Q: What does HSE06+D3(BJ) give for KScTi2O6 (Amm2, no. 38)?
A: The calculated band gap is 4.04 eV.

Task: estimate the PBE result for TlLuTe2 (R-3m) (remark: without LO-TO splitting).
Answer: highest zone-center phonon frequency 133 cm⁻¹

Q: What does optB88-vdW give for SrSnO2 (P4mm, no. 99) (remark: without LO-TO splitting)?
A: The highest zone-center phonon frequency is 353 cm⁻¹.

Experimentally, Pt (Fm-3m) has a C44 of 73.4 GPa (single crystal, 300 K, inelastic X-ray scattering), a Poisson's ratio of 0.39 (fcc, 293 K), a longitudinal speed of sound of 3.96 km/s (298 K), a transverse speed of sound of 1681 m/s (polycrystal, 293 K) and a Debye temperature of 240 K (compiled low-temperature limit).
Q: What does PBE give for face-centered cubic platinum?
A: The elastic constant C44 is 60.21 GPa, the Poisson's ratio (Hill average) is 0.401, the longitudinal speed of sound in a polycrystal is 3.928 km/s, the transverse speed of sound in a polycrystal is 1.597 km/s and the elastic Debye temperature is 215.3 K.